Calculated properties

* tetragonal Al6MoTi (P4/mmm): GGA-PBE lattice constant a 3.814 Å, c-axis length 8.484 Å, ρ_calc 4.114 g/cm^3, mean nearest-neighbour (NN) spacing 2.697 Å, shortest Al–X distance (X in the first shell) 2.697 Å, maximum distance from Al to its first-shell neighbors 2.861 Å
* trigonal V2Hf3Se8Te2 (P3m1), -0.75% uniaxial strain along [1-100]: PBE+D3(BJ) lattice constant a 3.606 Å, c-axis length 30.13 Å, ρ_calc 7.420 g/cm^3, mean nearest-neighbour (NN) spacing 2.621 Å, shortest V–X distance (X in the first shell) 2.526 Å, maximum distance from V to its first-shell neighbors 2.542 Å
* tetragonal Ti3ZrSe8 (P-4m2): GGA-PBEsol lattice constant a 5.110 Å, c-axis length 10.30 Å, ρ_calc 5.348 g/cm^3, mean nearest-neighbour (NN) spacing 2.522 Å, shortest Ti–X distance (X in the first shell) 2.500 Å, maximum distance from Ti to its first-shell neighbors 2.555 Å
* orthorhombic GaTlIn2Te4 (I222), -3.6% biaxial strain in the (100) plane: GGA-PBEsol lattice constant a 7.078 Å, b-axis length 7.991 Å, c-axis length 8.022 Å, ρ_calc 7.423 g/cm^3, mean nearest-neighbour (NN) spacing 2.864 Å, shortest In–X distance (X in the first shell) 2.817 Å
* tetragonal PbSnSr2O6 (P4/mmm), at 4 GPa: GGA-PBE lattice constant a 4.153 Å, c-axis length 8.318 Å, ρ_calc 6.912 g/cm^3, mean nearest-neighbour (NN) spacing 2.221 Å, shortest Sr–X distance (X in the first shell) 2.892 Å, maximum distance from Sr to its first-shell neighbors 2.986 Å
* tetragonal BiCdCaF (P4/nmm): r²SCAN lattice constant a 4.384 Å, c-axis length 9.478 Å, ρ_calc 6.936 g/cm^3, mean nearest-neighbour (NN) spacing 2.711 Å
* hexagonal AlGaCr4C2 (P-6m2): GGA-PBE lattice constant a 2.853 Å, c-axis length 12.62 Å, ρ_calc 6.139 g/cm^3, mean nearest-neighbour (NN) spacing 2.136 Å, shortest Al–X distance (X in the first shell) 2.670 Å, maximum distance from Al to its first-shell neighbors 2.853 Å
* rhombohedral Ga2In2P3As (R3m), +1.5% biaxial strain in the (0001) plane: GGA-PBEsol lattice constant a 4.092 Å, c-axis length 39.49 Å, ρ_calc 4.670 g/cm^3, mean nearest-neighbour (NN) spacing 2.447 Å, shortest As–X distance (X in the first shell) 2.440 Å, maximum distance from As to its first-shell neighbors 2.569 Å
* trigonal MoSi4C5 (P3m1), -1.5% uniaxial strain along [0001]: GGA-PBEsol lattice constant a 3.095 Å, c-axis length 12.90 Å, ρ_calc 4.166 g/cm^3, mean nearest-neighbour (NN) spacing 1.894 Å, shortest Mo–X distance (X in the first shell) 1.999 Å, maximum distance from Mo to its first-shell neighbors 2.078 Å
* monoclinic In2GaBN4 (Cm), at 2 GPa: GGA-PBE lattice constant a 11.90 Å, b-axis length 3.288 Å, c-axis length 5.545 Å, ρ_calc 6.243 g/cm^3, mean nearest-neighbour (NN) spacing 1.804 Å, shortest N–X distance (X in the first shell) 1.503 Å
* Sb4S3Te3 (C2/m), -1% biaxial strain in the (001) plane: r²SCAN+D3(BJ) lattice constant a 20.46 Å, b-axis length 4.043 Å, c-axis length 6.981 Å, ρ_calc 5.569 g/cm^3, mean nearest-neighbour (NN) spacing 2.753 Å, shortest Te–X distance (X in the first shell) 2.946 Å
* orthorhombic NaSbSTe (Pmm2): rVV10 lattice constant a 4.314 Å, b-axis length 5.773 Å, c-axis length 13.28 Å, ρ_calc 4.586 g/cm^3, mean nearest-neighbour (NN) spacing 2.836 Å
* TaNbC2 (P-6), +0.75% uniaxial strain along [0001]: GGA-PBE lattice constant a 5.283 Å, c-axis length 6.067 Å, ρ_calc 10.12 g/cm^3, mean nearest-neighbour (NN) spacing 2.169 Å, shortest Ta–X distance (X in the first shell) 2.148 Å, maximum distance from Ta to its first-shell neighbors 2.207 Å
* Zn5SSe3Te (Imm2), -1.5% biaxial strain in the (001) plane: GGA-PBEsol lattice constant a 3.958 Å, b-axis length 3.959 Å, c-axis length 28.72 Å, ρ_calc 5.338 g/cm^3, mean nearest-neighbour (NN) spacing 2.425 Å, shortest Se–X distance (X in the first shell) 2.435 Å
* double perovskite TaYBa2O6 (Fm-3m): GGA-PBEsol lattice constant a 8.414 Å, ρ_calc 7.141 g/cm^3, mean nearest-neighbour (NN) spacing 2.211 Å; vs experimental value: a = 8.435 Å (diffraction)
* orthorhombic Ti2SrBaO6 (Imm2), -1.2% uniaxial strain along [100]: GGA-PBEsol lattice constant a 5.522 Å, b-axis length 7.885 Å, c-axis length 5.606 Å, ρ_calc 5.669 g/cm^3, mean nearest-neighbour (NN) spacing 2.071 Å, shortest Ti–X distance (X in the first shell) 1.886 Å